Computed values

Calculations on a 2D sheet of α-PtO2 in P-3m1 (1 layer) with r2SCAN+D3(BJ) yield a mean electron mass of 1.41 m_e. With r²SCAN, we obtain for a (110) slab of HfZr2N3 in I4/mmm (6.9 Å film) a density of states within about 0.2 eV of the Fermi level of 0.328 states/eV per atom. With GGA-PBE, we obtain for a neutral Sc vacancy in Sc2MnSe4 in Fd-3m (28-atom cell, from the pure elements) a defect formation energy of 6.05 eV. With r2SCAN+D3(BJ), we obtain for Bi3SbSeTe5 in Cm (remark: doubtful: it includes the strain energy of another functional's geometry) an energy of formation of -0.24 eV/atom. Calculations on Ga2NP in Pmn21 with GGA-PBEsol yield a volume of 15.3 Å³/atom. With LAK, we obtain for Sn substituting for Mg in MgAl3 in Cmmm (1 in 8) (remark: doubtful) a substitution energy of 1.08 eV. With rev-vdW-DF2, we obtain for a 2D sheet of α-GeSe in Pnma (2 layers) an electron affinity of 3.70 eV. Experimentally, GeSe (Pnma) has an electron affinity of 4.27 eV (ionisation energy less the band gap). Calculations on a neutral O vacancy (next to 3 Cd and 1 Zn) in CdZnO2 in P3m1 (36-atom cell, from the pure elements) with AM05 (remark: doubtful: it includes the strain energy of another functional's geometry) yield a defect formation energy of 2.04 eV. With GGA-PBE, we obtain for Pb2ZrTiO6 in P4mm a lattice constant a of 3.992 Å and a lattice constant c of 8.974 Å. Calculations on a neutral Si vacancy (site 1 of 2) in Ge2Si3O10 in C2 (30-atom cell) with PBE0@PBE yield a calculated widest gap near the Fermi level of 5.865 eV and a calculated gap between filled and empty levels of 5.865 eV. Calculations on a 2D sheet of MoWTe4 with AM05 yield a work function of 4.46 eV. With GGA-PBE, we obtain for a (11-20) slab of ZnSiN2 in R-3m (8.5 Å film) a mean distance to the nearest neighbour of 1.854 Å, a distance between the film's outermost nuclei of 7.914 Å and a shortest distance between two atoms of 1.733 Å. With r²SCAN, we obtain for a neutral titanium-on-hafnium antisite in HfTiN in Cmmm (24-atom cell, from the pure elements) a defect formation energy of 0.11 eV. Calculations on a neutral iodine vacancy in Ba2SbI in P3m1 (36-atom cell) with HSE yield a calculated widest gap near the Fermi level of 1.200 eV, a calculated gap between filled and empty levels of 0.520 eV, a net spin moment of the cell of 1 μB and a largest spin moment on one atom of 0.020 μB. With GGA-PBEsol, we obtain for a 2D sheet of IrAsI (remark: doubtful) a work function of 4.69 eV. With GGA-PBE, we obtain for a neutral Si vacancy (site 14 of 15) in GeSi15 in Cm (48-atom cell, Si-rich) (remark: doubtful: it includes the strain energy of another functional's geometry) a defect formation energy of 2.55 eV. Calculations on Heusler MnCo2Si in Fm-3m with GGA-PBEsol yield a density of states within about 0.2 eV of the Fermi level of 0.305 states/eV per atom, a mean Fermi velocity of 5.076 10⁵ m/s, a spin polarisation near the Fermi level of 98.38 % and a largest spin moment on one atom of 2.830 μB. In experiments on it, the ordered moment is 3.6 μB (L21, for Mn). With PET-OMat-S (machine-learned potential), we obtain for a (100) slab of FeMoSi2 in P21 (9.3 Å film) a surface energy of 2.59 J/m2. With HSE06@PBE, we obtain for a (110) slab of 3C-SiC (6.2 Å film, hydrogen-capped) a calculated smallest direct gap of 3.444 eV. Experimentally, bulk SiC (3C, F-43m) has a smallest direct gap of 6.0 eV (298 K). With GGA-PBEsol, we obtain for a magnesium substitutional on indium in TlInBi2 in Pmma (12.5% Mg) a density of states within about 0.4 eV of the Fermi level of 0.490 states/eV per atom. With HSE, we obtain for cubic perovskite BaNbO3 in Pm-3m a calculated band gap of 0.00 eV. Calculations on In4AlGaAs6 in Cm with PET-MAD-S 1.6+D3(BJ) (machine-learned potential) yield a bulk modulus of 61 GPa. With GGA-PBE, we obtain for Li8SeS3 in Pm-3m a lattice constant a of 5.782 Å. Calculations on the (010) surface of CdHg2Te3 in Imm2 (20.8 Å film) with Stillinger-Weber (force field) yield a surface energy of 0.42 J/m2. Calculations on the (10-10) surface of CoF3 in R-3c (5.9 Å film) with PBE+U (remark: not the ground state; doubtful: it includes the strain energy of another functional's geometry) yield a surface energy of 0.15 J/m2. With GGA-PBEsol, we obtain for a (110) slab of pyrite-type NiS2 in Pa-3 (7.8 Å film) a mean distance to the nearest neighbour of 2.124 Å, a distance between the film's outermost nuclei of 7.626 Å and a shortest distance between two atoms of 2.040 Å. Calculations on a gallium substitutional on silicon in GeSiC in C2/m (12.5% Ga) with GGA-PBE yield a density of states within about 0.4 eV of the Fermi level of 0.096 states/eV per atom. With PET-MAD-S 1.6 (machine-learned potential), we obtain for the (11-20) surface of PdAuSn2 in P-3m1 (6.2 Å film) a surface energy of 0.88 J/m2. Calculations on a neutral germanium vacancy (site 4 of 7) in Ge7Si5 in P3m1 (48-atom cell) with GGA-PBEsol (remark: doubtful) yield a net spin moment of the cell of 0.222 μB and a largest spin moment on one atom of 0.047 μB. Calculations on Cs3Rb3Cl3IBr2 in Cmm2 with GGA-PBEsol yield an energy of formation of -1.88 eV/atom. Calculations on a mercury substitutional on aluminum (site 1 of 4) in Al4HfZrC5 in Cm (1 in 12) with AM05 yield a density of states within about 0.4 eV of the Fermi level of 0.207 states/eV per atom. With r²SCAN, we obtain for a neutral hydrogen interstitial defect in Hf2Zr3N5 in C2/m (30-atom cell, from the pure elements) a defect formation energy of 1.29 eV.